DFT results

When hcp Ag in No. 194 is calculated with LDA, the density of electronic states g(E) within roughly 0.2 eV on either side of the Fermi level is 0.294 states/eV per atom and the ⟨vF⟩ is 13.14 10⁵ m/s.
When TaNbAl6 in P4/mmm is calculated with PW91, the density of electronic states g(E) within roughly 0.2 eV on either side of the Fermi level is 0.542 states/eV per atom.
We ran GFN1-xTB (tight binding) on a nanosheet of ReMo₃S₈ and found that its density of electronic states g(E) within roughly 0.2 eV on either side of the Fermi level is 0.297 states/eV per atom.
We ran GGA-PBE on MnGe in No. 198 (-0.75% biaxial strain in the (001) plane) and found that its density of electronic states g(E) within roughly 0.2 eV on either side of the Fermi level is 0.410 states/eV per atom, its spin polarization around the Fermi energy is -27.11 % and its maximum local spin moment is 2.291 Bohr magnetons. As measured, unstrained MnGe (B20 cubic, P213) has an ordered moment of 1.83 μB (for Mn, 10 K, neutron powder diffraction).
When FeCuSe₂ in No. 156 is calculated with LDA, the density of electronic states g(E) within roughly 0.2 eV on either side of the Fermi level is 1.098 states/eV per atom, the ⟨vF⟩ is 2.016 10⁵ m/s, the spin polarization around the Fermi energy is -33.54 % and the maximum local spin moment is 2.900 Bohr magnetons.
When ZrWN2 in R-3m is calculated with GGA-PBE, the density of electronic states g(E) within roughly 0.2 eV on either side of the Fermi level is 0.487 states/eV per atom and the ⟨vF⟩ is 6.030 10⁵ m/s.
We ran r²SCAN on Ti2SiGe in Pmmm (+1.5% shear strain between [010] and [001]) and found that its density of electronic states g(E) within roughly 0.2 eV on either side of the Fermi level is 0.533 states/eV per atom, its E(ε) − E(0) is -0.218 meV/atom and its σ_shear is -0.271 GPa.
When PtMn₄Fe₃ in No. 139 is calculated with LDA (remark: doubtful: a missing or small moment may come from starting with too little spin, or none), the density of electronic states g(E) within roughly 0.2 eV on either side of the Fermi level is 1.497 states/eV per atom.